According to MACE-MPA-0 (machine-learned potential), α-Ga₂O₃(0001) (film thickness 4.5 Å) has a surface energy per unit area of 1.11 J/m^2.
At the r2SCAN level, Si substituting for As (SiAs) (site 2 of 3) in rhombohedral ordered GaAs₀.₇₅Sb₀.₂₅ [R3m, #160] (on 1 of 12 sublattice sites) (remark: doubtful) shows a substitution energy of 1.30 eV.
At the rev-vdW-DF2 level, S substituting for Te in 2H-WTe2 [P63/mmc] (1 in 16) shows a lattice constant a of 3.511 angstrom, a length of lattice vector c of 14.09 angstrom, an average nearest-neighbor distance at the 3-coordinate dopant site of 2.431 angstrom and a change in cell volume per atom of -1.497 %.
According to PET-MAD-S 1.6 (machine-learned potential), AgAu3In4N4I4 [C2] has a heat of formation of 0.10 eV/atom.
At the revTPSS level, orthorhombic LiSi₂N₃(110) [Cmc2₁, #36] (film thickness 9.2 Å) shows a calculated Eg of 3.76 eV. Measurements on bulk LiSi2N3 (Cmc21) find an optical gap of 6.4 eV (the energy of exciton creation, at an unstated temperature, by diffuse reflectance).
According to PET-OMat-S (machine-learned potential), orthorhombic cobalt nickel boride CoNiB₂(010) [Amm2, #38] (film thickness 5.8 Å) has a surface energy per unit area of 2.73 J/m^2.
According to MACE-MPA-0+D3(BJ) (machine-learned potential), rhombohedral indium aluminum gallium oxide InAlGa₂O₆ [R3, #146] has a θD from the mean sound velocity of 579.1 K.
According to PBEsol, orthorhombic indium selenide InSe(010) [Pnnm, #58] (film thickness 11.1 Å) has a surface energy per unit area of 0.58 J/m^2.
According to PBEsol, rhombohedral BiAlO3 [R3c] has an atomic volume of 11.3 Å³/atom.
At the PBE+D3(BJ) level, Fe substituting for Al (FeAl) in trigonal In₂AlGaSSe₃ [P3m1, #156] (on 1 of 4 sublattice sites) shows a substitution energy of 1.75 eV.
At the HSE06@PBE level, trigonal HfSiC₂(112̄0) [P3m1, #156] (film thickness 8.3 Å) shows a calculated Eg of 1.77 eV.
At the WC level, ZB GaAs shows a calculated Eg of 0.35 eV. Measurements on it find a band gap of 1.43 eV (bulk).
At the PET-OMat-S (machine-learned potential) level, the (010) surface of AuCuSn2 [Pnnm] (3.6 Å film) shows a surface energy per unit area of 0.53 J/m^2.
According to PBEsol, rhombohedral TiNbCN(112̄0) [R3m, #160] (film thickness 9.2 Å) has a DOS near EF (about ±0.2 eV) of 0.363 states/eV per atom.
At the PBEsol level, a sheet of zirconium tin telluride ZrSnTe₄ shows a DOS near EF (about ±0.4 eV) of 0.413 states/eV per atom.
At the PBE level, tetragonal InBSb₂ [P4̄m2, #115] shows a DOS near EF (about ±0.4 eV) of 0.142 states/eV per atom.
At the HSE06 level, Nb substituting for W (NbW) (next to 3 S and 3 Se) in trigonal ordered WS₁.₅Se₀.₅ [P3̄m1, #164] (dopant: Nb, 8.33%) shows a calculated maximum bandgap in the neighbourhood of the Fermi energy of 0.965 eV and a calculated HOMO-LUMO energy gap ΔEHL of 0.000 eV.
According to PBEsol, monoclinic palladium nickel silicide PdNiSi₂(001) [P2₁/m, #11] (film thickness 11.7 Å) has a workfunction of 4.61 eV.
According to PBEsol, a sheet of tantalum telluride TaTe₂ (remark: doubtful) has a DOS near EF (about ±0.4 eV) of 0.568 states/eV per atom.
According to PBEsol, orthorhombic ordered Sn₀.₅Ge₀.₅O₂(010) [Cmmm, #65] (film thickness 13.1 Å) has a calculated direct band gap of 1.013 eV.
At the r2SCAN level, L12 Fe₃Pt shows a DOS near EF (about ±0.2 eV) of 0.955 states/eV per atom, a mean Fermi velocity ⟨vF⟩ of 3.282 10⁵ m/s, a spin polarization near the Fermi level of -72.98 % and a largest local magnetic moment (spin contribution) of 2.963 μB. In the lab, it shows an ordered moment of 2.7 μB (Cu3Au type, for Fe, 4.2 K, atomically ordered).
According to r2SCAN, a neutral missing Pt atom (VPt) (4-fold site) in orthorhombic Sc-Ta-Pt-Ga compound ScTaPt₂Ga₂ [Pmc2₁, #26] (24-atom supercell) has an average nearest-neighbor outward relaxation at the defect site of -0.578 angstrom and a max. displacement of host atoms of 1.025 angstrom.
According to r2SCAN, Na4PBr [R-3m] has a calculated HOMO-LUMO energy gap ΔEHL of 0.191 eV.
According to r2SCAN, Nb substituting for Ti (NbTi) (14-fold site) in monoclinic ordered TiGe₀.₅Si₁.₅ [P2/c, #13] (dopant: Nb, 8.33%) has a lattice constant a of 4.847 angstrom, a lattice parameter b of 8.344 angstrom, a length of lattice vector c of 4.931 angstrom, an average nearest-neighbor distance at the 14-coordinate dopant site of 2.867 angstrom and a change in cell volume per atom of 0.299 %.
At the PBEsol level, the (11-20) surface of CaIn2P2 [P63/mmc] (4.0 Å film) shows a surface energy per unit area of 0.71 J/m^2.
At the PBE level, CaF2-type NiSi₂(111) (film thickness 12.4 Å) shows a DOS near EF (about ±0.2 eV) of 0.308 states/eV per atom.
At the PBEsol level, Ta2NbP3 [P-62m] shows an atomic volume of 15.5 Å³/atom.
At the PBEsol level, CuPt-ordered In₀.₅Ga₀.₅Sb(112̄0) [R3m, #160] (film thickness 6.7 Å) shows a workfunction of 4.61 eV.
At the LDA level, GaAlO3 [R32] shows a calculated maximum bandgap in the neighbourhood of the Fermi energy of 3.685 eV and a calculated HOMO-LUMO energy gap ΔEHL of 3.685 eV. Experimentally, GaAlO3 (alloy, R-3c) has a band gap of 6.45 eV (film, XPS energy-loss onset).
At the r2SCAN+D3(BJ) level, Au substituting for Cd (AuCd) (site 3 of 4) in rhombohedral Cd₆SSe₅ [R3, #146] (on 1 of 12 sublattice sites) shows a calculated maximum bandgap in the neighbourhood of the Fermi energy of 0.615 eV and a calculated HOMO-LUMO energy gap ΔEHL of 0.000 eV.
At the PBEsol+SOC level, a (100) film of ordered PtGe₀.₅Si₀.₅ (~7 Å thick ({110} of the parent tetragonal lattice), outermost Ge replaced by Zr) shows a DOS near EF (about ±0.2 eV) of 0.424 states/eV per atom.
According to PBE, a neutral missing Hf atom (VHf) in orthorhombic hafnium zirconium titanium nitride HfZr₂TiN₂ [Amm2, #38] (24-atom supercell, referenced to the pure elements) has an E_f of 3.31 eV.